Crystal & Symmetry & System & measured & Functional & Mean atomic volume [Å3/atom] \\
\hline
TaAu & P4/mmm & - & - & PET-OMat-S (machine-learned potential) & 17.6 \\
hematite (Fe$_{2}$O$_{3}$) & - & - & volume = 10.09 Å³/atom (diffraction) & r2SCAN meta-GGA & 10.3 \\
KRuO$_{3}$ & R-3 & +3% equibiaxial strain in (0001) & - & r2SCAN meta-GGA & 15.0 \\
TaV$_{3}$Ni$_{4}$ & Pmm2 & - & - & r2SCAN meta-GGA & 12.5 \\